Calculated properties

Compound  Space group  lab value  Functional  Energy of formation [eV per atom]
neodymium hexaboride  Pm-3m, #221  formation enthalpy = -327 kJ/mol (at 298 K)  r²SCAN+D3  -0.6
Cs1 Er1 Te3 Zn1  Cmcm, #63  -  optB86b-vdW  -1.1
Ba2 O8 V2 Zn1  P21/c, #14  -  revPBE+D3  -2.5
EuF3  Pnma  formation enthalpy = -1619.2 kJ/mol (orthorhombic, 298 K)  optB88-vdW  -3.9
MgAgAs-type hafnium nickel stannide  -  -  r²SCAN+rVV10  -0.7
alpha-SnO  P4/nmm  formation enthalpy = -68.4 kcal/mol, or -1.48 eV/atom (single crystal, 298 K)  rVV10  -1.4
Ge3 Sc5  P63/mcm, #193  -  BLYP  -0.8
dimercury difluoride  I4/mmm, #139  formation enthalpy = -485 kJ/mol for Hg2F2 (298 K)  optB88-vdW  -1.3
MnP-type platinum monogermanide  -  formation enthalpy = -0.4705 eV/atom (direct synthesis calorimetry)  r²SCAN+rVV10, corrected for spin-orbit coupling  -0.4
dirubidium carbonate  P21/c, #14  formation enthalpy = -1.94 eV/atom (single crystal, 298 K)  GGA-PBEsol  -1.8
L12 Mn3Ir  Pm-3m, #221  -  HSEsol  -0.3
rock-salt cerium(III) nitride  -  formation enthalpy = -78.2 kcal/mol (298 K)  SCAN  -1.7
Bi2 Pb3 S6  Cmcm, #63  -  vdW-DF2  -0.6
fluorite-type mercury difluoride  -  formation enthalpy = -422.6 kJ/mol (fluorite (C1), 298.15 K)  revPBE+D3  -1.3
antimonic oxide  C2/c, #15  formation enthalpy = -230 kcal/mol (298 K)  PET-OMat (a learned potential that was trained on PBE), at its own relaxed structure and not DFT's  -1.2
thallium gallium ditelluride  I4/mcm, #140  -  revTPSS  -0.4